First-principles data

With r²SCAN, we obtain for Pd3Cu3Sn2 in P-6m2 a volume of 15.2 Å3/atom.

With HSE, we obtain for orthorhombic tin selenide in Pnma a volume of 27.9 Å3/atom. In the lab, SnSe (Fm-3m) shows a volume of 27.27 Å³/atom (diffraction).

Calculations on AlB2-type tantalum diboride with r²SCAN yield a volume of 9.1 Å3/atom. Experiment gives TaB2 (P6/mmm) a volume of 8.98 Å³/atom (diffraction).

Calculations on LiLa2O2(AsO4) in P2/c with r²SCAN yield a volume of 14.0 Å3/atom.

Calculations on ZrTe2Br5 in C2/m with r²SCAN+rVV10 yield a volume of 34.1 Å3/atom.

Calculations on SbTeI (antimony telluroiodide) in Pnma with r²SCAN+D4 yield a volume of 36.1 Å3/atom. In experiments on SbTeI (C2/m), the volume is 34.63 Å³/atom (diffraction).

With r²SCAN, we obtain for Zr3Ti5Re in P1 a volume of 18.9 Å3/atom.

Calculations on K3H2 in P-3m1 with r²SCAN yield a volume of 31.1 Å3/atom.

Calculations on FeNi2 in I4/mmm with r²SCAN yield a volume of 10.9 Å3/atom.

Calculations on LaSeS in P21/c with r²SCAN yield a volume of 24.6 Å3/atom.

Calculations on monoclinic BaBiO3 in C2/m with HSEsol yield a volume of 16.0 Å3/atom. Measurements on it find a volume of 16.35 Å³/atom (diffraction).

Calculations on TiSn in P63/mmc with r²SCAN yield a volume of 22.2 Å3/atom.

With r²SCAN, we obtain for LaPt2Si2 in I4/mmm a volume of 18.4 Å3/atom.

With r²SCAN+rVV10, we obtain for Sc2SnSbTe2 in P-4m2 a volume of 25.0 Å3/atom.

With r²SCAN, we obtain for CuW2N3 in P-3m1 a volume of 10.7 Å3/atom.

Calculations on Ag4MoO5 in I-4 with r²SCAN+U yield a volume of 16.7 Å3/atom.

Calculations on stannite copper zinc silicon sulfide with HSE yield a volume of 18.3 Å3/atom. When Cu2ZnSiS4 (Pmn21) is measured, the volume is 18.26 Å³/atom (296 K, diffraction).

Calculations on K2Se5 (potassium pentaselenide) in C2/m with r²SCAN+rVV10 yield a volume of 28.1 Å3/atom.

Calculations on HgGa2Si4Se2 in P63/mmc with r²SCAN+rVV10 yield a volume of 23.6 Å3/atom.

With r²SCAN, we obtain for Mg6Cd2SeS7 in P-4m2 a volume of 23.7 Å3/atom.

With r²SCAN+U, we obtain for K2Cu2(SeO3)3 in C2/m a volume of 14.4 Å3/atom.

Calculations on ZnHf2S4 in P-3m1 with r²SCAN yield a volume of 20.6 Å3/atom.

Calculations on VF2 in Pbca with r²SCAN yield a volume of 11.6 Å3/atom. Measurements on VF2 (P42/mnm) find a volume of 12.44 Å³/atom (diffraction).

With r²SCAN, we obtain for V2Fe3Ge3 in P-31m a volume of 14.1 Å3/atom.